With r2SCAN+SOC, we obtain for Ba replacing La (Ba_La) in LaPdSi (P2_13) (12.5% Ba) a mean density of states in a window of roughly ±0.4 eV centred on EF of 0.509 states/eV per atom. Calculations on Tl2PbZrS4 (C2/c) with PBEsol yield a calculated largest eigenvalue gap in the neighborhood of the Fermi level of 0.706 eV and a calculated gap between the highest occupied and lowest unoccupied levels of 0.706 eV. With PBEsol, we obtain for Li2MgZrSe4 (P2/m) a formation energy of -1.31 eV/atom. With HSE06, we obtain for a neutral Cu interstitial in Li2InAlSe4 (I-42m) (40-atom cell) a calculated largest eigenvalue gap in the neighborhood of the Fermi level of 2.254 eV and a calculated gap between the highest occupied and lowest unoccupied levels of 0.000 eV. Calculations on Cs2CaSe2 (Ibam) with HSE06 yield a formation energy of -1.56 eV/atom. With r²SCAN, we obtain for Cd replacing Ga (Cd_Ga) in CaAg2Ga2 (I4/mmm) (1 in 18) a lattice parameter a of 4.411 Å, a lattice constant c of 10.63 Å, a ⟨dNN⟩ (dopant site, 5-fold coordination) of 2.727 Å and a relative change in mean atomic volume of 0.930 %. With HSE06, we obtain for a (110) slab of La2NSeF (C2/m) (7.6 Å film) (remark: doubtful: the cells may differ in a second way, such as a distortion that only some of them made, so their differences needn't come from the stated change) an electron affinity of 1.46 eV. Calculations on the (110) surface of Cs2RbAsF6 (Fm-3m) (13.3 Å film) with HSE06 yield a γ_surf of 0.09 J/m^2. With r2SCAN+SOC, we obtain for Ge replacing Si (Ge_Si) (6-fold site) in Zr2Ni12Si7 (P-3) (1 in 14) a mean density of states in a window of roughly ±0.4 eV centred on EF of 0.507 states/eV per atom. With r2SCAN+rVV10, we obtain for Si replacing Sb (Si_Sb) (site 1 of 3) in Sn2BiSb3Te8 (R3m) (16.7% Si) a lattice parameter a of 4.305 Å, a lattice constant c of 84.06 Å, a ⟨dNN⟩ (dopant site, 6-fold coordination) of 2.970 Å and a relative change in mean atomic volume of -2.376 %. With r2SCAN+rVV10, we obtain for SrCr2As2 (I4/mmm) (remark: not the ground state) a mean density of states in a window of roughly ±0.4 eV centred on EF of 0.567 states/eV per atom, a spin polarization near the Fermi level of -12.55 % and a maximum site-projected spin moment of 2.859 μB. Measurements on it find an ordered moment of 1.9 μB (for Cr, give or take 0.1, at 12 K, by neutron diffraction, on a polycrystal). With HSE06, we obtain for a (010) slab of W5Ag3 (Immm) (11.3 Å film) (remark: doubtful: it includes the strain energy of another functional's geometry) a γ_surf of 2.20 J/m^2.